DFT results

* Ru3Ni2Si5 [R-3m, #166]: PET-OMat-S (machine-learned potential) elastic stiffness coefficient c11 262.3 GPa, elastic stiffness coefficient c12 193.1 GPa, elastic stiffness coefficient c13 174.5 GPa, elastic stiffness coefficient c33 278.1 GPa, elastic stiffness coefficient c44 -5.02 GPa
* Ti3Ta2NbGe4 [Amm2, #38], (001) plane strained biaxially by +2%: r²SCAN calculated energy band gap 0.00 eV
* PdAuAg2Sn6 [P2, #3], under uniaxial strain of -0.8% in the [100] direction: PET-OMat-S (machine-learned potential) (remark: doubtful: it relaxed to a cell whose proportions differ from the given one's by over 8%) volume per atom 24.0 Å^3/atom
* Nb3S2 [I4/mmm, #139]: rVV10 volume per atom 18.2 Å^3/atom
* SeS [P1, #1], (001) plane strained biaxially by +2%: r2SCAN+D3(BJ) (remark: doubtful: it relaxed to a cell whose proportions differ from the given one's by over 8%) volume per atom 26.8 Å^3/atom
* CsAg2Br3 [Cmcm]: PBEsol volume per atom 33.0 Å^3/atom
* Hg2Zn5S5Se2 [R3m, #160], (0001) plane strained biaxially by +1.6%: r²SCAN reciprocal of the direction-averaged inverse hole effective mass 0.380 m_e, total energy per atom referenced to zero strain 4.175 meV per atom, ⟨σ∥⟩ (tension positive) 1.890 GPa
* Hf4ZrN4 [I4/m, #87]: r2SCAN-L density of states within about 0.2 eV of the Fermi energy 0.422 states/eV per atom
* AuGaSSe [P3m1, #156], at the lattice parameters of InGaSSe: rev-vdW-DF2 density of states within about 0.2 eV of the Fermi energy 0.714 states/eV per atom, mean carrier speed at the Fermi energy 3.967 10⁵ m/s, elastic stiffness coefficient c11 14.14 GPa, elastic stiffness coefficient c12 -6.87 GPa, elastic stiffness coefficient c13 -6.27 GPa, elastic stiffness coefficient c33 -3.35 GPa
* zinc-blende MgTe, at p = 1.5 GPa: HSE06 calculated energy band gap 3.44 eV; vs lab value: MgTe (F-43m) at ambient pressure: band gap 3.5 eV (quoted in the Experimental column of Table 1)
* ScVNO [P4/mmm, #123]: TPSS density of states within about 0.4 eV of the Fermi energy 0.345 states/eV per atom, largest local spin magnetic moment μ_spin 2.132 μ_B
* Fe2Co3Zn [P-3m1, #164]: MACE-MPA-0 (machine-learned potential) (remark: without LO-TO splitting) maximum zone-center phonon frequency (no LO-TO splitting) 254 1/cm
* V6SnSb [Pm-3, #200]: HSE06 lowest zone-centre optic mode frequency (negative when imaginary) 99.27 1/cm
* Hf4Si2CP [P-3m1]: HSE06 volume per atom 16.8 Å^3/atom
* Hf6MnAsP [P-6, #174], ferromagnetic (0001) sheets with alternating magnetization: PBEsol (remark: doubtful) magnetization M 0.00 Bohr magnetons per atom
* CuAuInAlTe4 [I-4, #82], (110) plane strained biaxially by +0.8%: PET-OMAD-S (machine-learned potential) total energy per atom referenced to zero strain 1.013 meV per atom, ⟨σ∥⟩ (tension positive) 0.665 GPa
* Sc5IrGa2 [I4/mmm, #139]: r2SCAN+SOC volume per atom 19.1 Å^3/atom
* Cr7S8 [C2/m], on the lattice of Cr7Se8: PBEsol+DMFT max. long-lived d moment (PM state) 3.872 μ_B, largest instantaneous d-shell moment m_inst 4.013 μ_B
* Cu9In2Ge [I4/mmm, #139], I4/mmm ordering, 67% unlike pairs: r2SCAN+SOC (remark: doubtful: it includes the strain energy of another functional's geometry) heat of formation 0.04 eV/atom
* NaPbRhH6 [F-43m, #216]: HSE06 calculated energy band gap 2.69 eV
* Ge4SeTe3 [Pm]: HSE06 heat of formation -0.08 eV/atom
* tetragonal rutile VO2, under uniaxial strain of +0.75% in the [110] direction: MACE-MPA-0 (machine-learned potential) volume per atom 10.4 Å^3/atom; vs lab value: unstrained VO2 (P42/mnm): volume 9.77 Å³/atom (diffraction)
* In2AlTeSe2 [Cm, #8], (001) plane strained biaxially by -2%: HSE06+D3 first-shell In bond distance (max.) 2.791 Å, ε⊥ (normal to the (001) plane) 1.338 %
* Nb4Cu3 [I4/mmm, #139]: SOGGA density of states within about 0.2 eV of the Fermi energy 0.891 states/eV per atom
* CsRbCu6Se4 [Cm, #8]: GW (G0W0@HSE06) calculated Eg (direct) 1.071 eV
* SrCa3S4 [Cmmm, #65]: BEEF-vdW (remark: doubtful) CBM effective mass 0.46 m_e
* V4Nb2MoWTe16 [Amm2, #38]: rVV10 magnetization M 0.15 Bohr magnetons per atom
* ScPb2TaO6 [P4/mmm, #123], at p = 4 GPa: PET-MAD-S 1.6 (machine-learned potential) volume per atom 13.1 Å^3/atom
* Cd2Sn2HgTe5 [Cm, #8]: r²SCAN calculated energy band gap 0.00 eV
* GaCu2Ag [P4/mmm, #123]: PET-OMat-S (machine-learned potential) lowest zone-centre optic mode frequency (negative when imaginary) 54.25 1/cm
* PdBr2 [Pa-3, #205]: PET-OMat-S (machine-learned potential) VRH shear modulus G 6.29 GPa, E_VRH 18.22 GPa, elastic stiffness coefficient c11 63.49 GPa, elastic stiffness coefficient c12 57.30 GPa, elastic stiffness coefficient c44 10.07 GPa, νH 0.449
* YGeTaO6 [P42nm, #102]: PBEsol elastic stiffness coefficient c13 130.5 GPa, elastic stiffness coefficient c33 446.6 GPa, elastic stiffness coefficient c44 71.38 GPa, νH 0.305, longitudinal sound speed in the polycrystalline material 6.867 km/s, transverse acoustic velocity vT in polycrystalline form 3.636 km/s